How well do first-principles methods describe Cs3ZnCl5 (I4/mcm)?

Volume: expt.: 34.39 Å³/atom (292 K, diffraction) | calculated: PET-OMat-S (machine-learned potential) 36.7 Å³/atom; SevenNet-l3i5+D3(BJ) (machine-learned potential) 34.08 Å³/atom; r²SCAN 34.64 Å³/atom; GGA-PBEsol 33.22 Å³/atom; MACE-MPA-0+D3(BJ) (machine-learned potential) 34.57 Å³/atom; SevenNet-l3i5 (machine-learned potential) 36.45 Å³/atom; GGA-PBE 36.7 Å³/atom; r²SCAN+rVV10 33.07 Å³/atom
Lattice constant a: expt.: 9.242 Å (292 K, diffraction) | calculated: GGA-PBEsol 9.131 Å
Lattice constant c: expt.: 14.493 Å (292 K, diffraction) | calculated: GGA-PBEsol 14.35 Å